DFT results

Task: estimate the r2SCAN+rVV10 result for zinc incorporated on the aluminum sublattice (Zn_Al) (next to 4 N) in Ga4Al2N5P (space group P3m1) (substitution level 1/8).
Answer: substitution energy 2.06 eV

Q: What does PBEsol give for the (11-20) face of Al2O3 (space group R3m) (thickness t = 4.5 Å)?
A: The ionization potential is 6.42 eV.

Q: What does r²SCAN give for the (110) face of rock-salt NaH (thickness t = 6.8 Å)?
A: The electron affinity is 0.95 eV.

Task: estimate the PBEsol result for L10 NiPt (space group P4/mmm).
Answer: volume 12.8 Å³/atom

Task: estimate the rSCAN result for a freestanding sheet of Li3AuH4O4 (space group Cm) (N = 2 layers) (remark: doubtful).
Answer: electron affinity 3.65 eV

Task: estimate the r2SCAN+SOC result for the (100) face of PbSn4 (space group I-4m2) (thickness t = 7.0 Å).
Answer: density of states within about 0.2 eV of the Fermi level 0.349 states/eV per atom

Task: estimate the PBEsol result for the (111) face of cuprite (Cu2O) (thickness t = 10.0 Å).
Answer: electron affinity 4.44 eV
Experiment gives Cu2O (cuprite, Pn-3m) an electron affinity of 3.2 eV.

Task: estimate the HSE06 result for a neutral sulfur antisite on the tungsten site (S_W) in a sheet of WS2 (36 atoms/cell).
Answer: electron affinity 4.70 eV

Q: What does PBE+D3 give for a neutral silicon vacancy (V_Si) (site 1 of 2) in ordered Sn0.25Ge0.25Si0.5O2 (space group Imm2) (36-site supercell, all Δμ = 0 relative to the elemental phases) (remark: doubtful: it includes the strain energy of another functional's geometry)?
A: The formation energy is 13.72 eV.

Task: estimate the PBE result for BaCu2B2O6 (space group I4/mcm) (remark: not the ground state).
Answer: largest spin moment on one atom 0.577 μB

Q: What does PET-OMat-S+D3(BJ) (machine-learned potential) give for a neutral S vacancy in GaS (space group R-3m) (under +2.4% of biaxial strain in the (0001) plane, 52-atom cell, S-rich)?
A: The formation energy is 3.28 eV.

Q: What does rev-vdW-DF2 give for HfPdSi (space group Pnma)?
A: The calculated gap between filled and empty levels is 0.000 eV.

Task: estimate the PBE result for NaGeNO (space group Pca2_1) (remark: doubtful: it includes the strain energy of another functional's geometry).
Answer: formation energy -0.99 eV/atom

Q: What does SevenNet-l3i5 (machine-learned potential) give for CoNi3Ge2Si2 (space group Pm)?
A: The bulk modulus is 165 GPa.

Q: What does PBEsol give for TlVO3 (space group R-3)?
A: The static dielectric constant is 7.9.

Q: What does PBE give for the (100) face of epsilon-Cu3Sn (space group Pmmn) (thickness t = 6.4 Å) (remark: doubtful: it includes the strain energy of another functional's geometry)?
A: The surface energy is 1.01 J/m2.

Task: estimate the rev-vdW-DF2 result for a freestanding sheet of HfSSe.
Answer: calculated widest gap near the Fermi level 0.635 eV and calculated gap between filled and empty levels 0.635 eV

Q: What does PET-OMat-S (machine-learned potential) give for the (100) face of TaAsP (space group C2/m) (thickness t = 11.9 Å)?
A: The surface energy is 1.29 J/m2.

Task: estimate the r2SCAN+D4 result for the (100) face of CaN2 (space group I4/mmm) (thickness t = 8.9 Å).
Answer: density of states within about 0.2 eV of the Fermi level 0.547 states/eV per atom

Q: What does B3LYP give for a neutral hydrogen interstitial defect (H_i) in LiBr (space group I4/mmm) ((001)-oriented, in-plane biaxial strain of +2%, supercell size 32 atoms) (remark: doubtful)?
A: The calculated widest gap near the Fermi level is 3.166 eV.
As measured, undoped LiBr (rock salt, Fm-3m) has a band gap of 7.6 eV (mostly low-temperature values).

Task: estimate the r²SCAN result for a freestanding sheet of CuI (space group P3m1) (N = 3 layers).
Answer: calculated band gap 2.19 eV
Experiment gives bulk CuI (γ, F-43m) a band gap of 3.1 eV (direct).

Q: What does r2SCAN+rVV10 give for Sn2Pb5GeTe2Se6 (space group Cm)?
A: The hole mass (harmonic mean over directions) is 0.414 m_e.

Task: estimate the SevenNet-0 (machine-learned potential) result for ordered GaP0.2As0.4Sb0.4 (space group R3m).
Answer: volume 25.4 Å³/atom

Q: What does r²SCAN give for the (100) face of ordered Si1.5Ge0.5C (space group I-4m2) (thickness t = 6.6 Å) (remark: doubtful: it includes the strain energy of another functional's geometry)?
A: The surface energy is 1.38 J/m2.

Task: estimate the LDA result for the (100) face of In2AlAs3 (space group I-4m2) (thickness t = 6.3 Å).
Answer: electron affinity 4.88 eV

Q: What does PET-MAD-S 1.6 (machine-learned potential) give for ordered PdSbTe0.25Se0.75 (space group R3)?
A: The transverse speed of sound in a polycrystal is 1.948 km/s and the elastic Debye temperature is 230.7 K.

Q: What does PBE give for ordered In0.5Ga0.25Al0.25N (space group Cm)?
A: The hole mass (harmonic mean over directions) is 0.315 m_e.

Task: estimate the WC result for the (11-20) face of CuPt-ordered InAs0.5Sb0.5 (thickness t = 8.9 Å).
Answer: ionization potential 4.68 eV

Task: estimate the r²SCAN result for platinum at a substitutional site (Pt_Pd) in fcc Pd (substitution level 1/27).
Answer: substitution energy -0.13 eV

Q: What does PBE give for NaAg3I4 (space group P-43m)?
A: The density is 4.617 g/cm³, the mean distance to the nearest neighbour is 2.901 Å, the lattice constant a is 6.748 Å, the mean distance from Ag to its 4 nearest neighbours is 2.878 Å and the mean distance from Na to its 4 nearest neighbours is 3.063 Å.

Task: estimate the r²SCAN result for the (001) face of MgC2 (space group I4/mmm) (thickness t = 16.9 Å).
Answer: electron affinity 4.64 eV

Q: What does rev-vdW-DF2 give for GeBiSbTe4 (space group P21/m)?
A: The formation energy is -0.15 eV/atom.